Simulation summary

Nd2Li3Ag (R-3m) by WC => magnetic moment per atom 1.51 Bohr magnetons per atom
FeMn2Ni3 (P4mm) by vdW-DF => computed band gap 0.00 eV
Zn3S2Se (P3m1), at 3 GPa by GW (G0W0 from PBE) => computed band gap 2.59 eV
TiNiSi-type MnCoGe by PBE => maximum spin magnetic moment on a single atom 3.180 μB; vs measured: ordered moment = 3.54 μB (for Mn, 1.2 K, neutron powder diffraction)
Sr2MoCrO6 (P-1) by PBE+U => maximum spin magnetic moment on a single atom 2.840 μB
CsCl-type FeAl, +2% uniaxial strain along [001], other dimensions held by MACE-MPA-0 (machine-learned potential) => E_strained − E_unstrained 2.486 meV atom⁻¹, uniaxial stress (+ tensile, − compressive) 3.175 GPa
Co3Pt3PdZn (P4mm) by PBE => magnetic moment per atom 0.84 Bohr magnetons per atom
In5AlP5As (P3m1), +2.4% uniaxial strain along [1-100], other dimensions held by r²SCAN => computed E_g^dir 0.756 eV